Calculated properties

Task: estimate the DFT-PBEsol result for Ba2Au (I4/mmm) (remark: without LO-TO splitting).
Answer: highest-frequency Γ mode without LO–TO splitting 103 cm-1

Task: estimate the hybrid DFT (HSE06) result for AgIrS2 (R-3m, No. 166).
Answer: ρ_calc 7.683 g/cm^3 and lattice parameter a 3.586 Å

Task: estimate the DFT (r2SCAN) result for reidite (ZrSiO4) (I41/a, No. 88).
Answer: V/N 9.9 Å³/atom
Experiment gives it a volume of 9.81 Å³/atom (diffraction).

Q: What does DFT-PBEsol give for NiSnF6 (R-3, No. 148) (under 10 GPa)?
A: The maximum atom-resolved spin moment is 1.671 μB.

Task: estimate the PET-MAD-S 1.6+D3(BJ) (machine-learned potential) result for CdSiF6 (R-3, No. 148).
Answer: modulus of rigidity (Hill average) 23.02 GPa, polycrystalline Young's modulus (Hill) 56.31 GPa, second-order elastic constant C11 61.91 GPa, second-order elastic constant C12 2.07 GPa, second-order elastic constant C13 28.82 GPa and second-order elastic constant C33 80.29 GPa

Task: estimate the DFT (r2SCAN) result for Y3NiAl5 (P-62m, No. 189).
Answer: electrical resistivity at 300 K 24.6 micro-ohm cm

Q: What does M05 give for ordered In0.5Al0.5P0.5As0.5 (Pmm2, No. 25) (-0.75% [001] uniaxial strain)?
A: The calculated bandgap energy is 2.49 eV.

Q: What does DFT (r2SCAN) give for ordered Mg3Ta0.5Nb0.5N3 (Amm2, No. 38)?
A: The B0 is 109 GPa.

Q: What does DFT (LDA) give for Bi3SbO2S4 (Cm, No. 8)?
A: The mh* (harmonic average over directions) is 0.632 m_0.

Task: estimate the BEEF-vdW result for InAl3P3As (Pmm2).
Answer: V/N 22.9 Å³/atom

Task: estimate the SevenNet-0 (machine-learned potential) result for CdPbSe2 (P4/mmm, No. 123).
Answer: second-order elastic constant C44 17.28 GPa, isotropic Poisson ratio (VRH) 0.299, aggregate compressional wave velocity VP 3.368 km s⁻¹, transverse sound velocity vt of the polycrystalline aggregate 1.802 km s⁻¹ and θD^el 199.7 K

Q: What does LDA+U give for Cu3AlGa2S6 (C2/m, No. 12)?
A: The V/N is 18.2 Å³/atom.

Task: estimate the DFT (r2SCAN) result for ordered Hf1.5Ti0.5BiP (P3m1, No. 156).
Answer: DOS near EF (about ±0.2 eV) 0.275 states/eV per atom

Task: estimate the hybrid DFT (HSE06) result for ordered ZnSe0.8Te0.2 (I-4m2, No. 119) (remark: without LO-TO splitting).
Answer: highest-frequency Γ mode without LO–TO splitting 235 cm-1

Task: estimate the DFT (r2SCAN) result for In4GaP3As2 (R3m).
Answer: minimum optical phonon frequency ω_min at the Γ point (imaginary modes negative) 35.24 cm-1

Q: What does optB86b-vdW give for In2BC2 (I4/mmm)?
A: The DOS near EF (about ±0.2 eV) is 0.157 states/eV per atom.

Q: What does DFT-PBEsol give for MnIr8 (I4/mmm) (remark: without LO-TO splitting)?
A: The highest-frequency Γ mode without LO–TO splitting is 224 cm-1.

Task: estimate the DFT-PBEsol result for InGa2Sb3 (Imm2, No. 44).
Answer: θD^el 229.9 K

Q: What does BLYP give for Mg2LiAg (Fm-3m, No. 225) (in the unit cell of Mg2PtAg)?
A: The DOS near EF (about ±0.2 eV) is 0.337 states/eV per atom and the average band velocity magnitude at EF is 10.24 10⁵ m/s.

Q: What does PET-MAD-S 1.6 (machine-learned potential) give for LaPd (Cmcm, No. 63)?
A: The V/N is 25.3 Å³/atom.

Task: estimate the DFT-PBEsol result for AuAg4 (I4/m).
Answer: minimum optical phonon frequency ω_min at the Γ point (imaginary modes negative) 92.97 cm-1

Q: What does r²SCAN+SOC give for CaAg2Se2 (P-3m1, No. 164)?
A: The calculated bandgap energy is 0.95 eV.

Q: What does HSE06+D3(BJ) give for Hf2ZrS4Te2 (P3m1, No. 156)?
A: The B0 is 41 GPa.

Q: What does DFT (r2SCAN) give for ordered Sn0.125Si0.875 (Cm, No. 8) (under biaxial strain of +1.6% in the (001) plane)?
A: The V/N is 22.2 Å³/atom.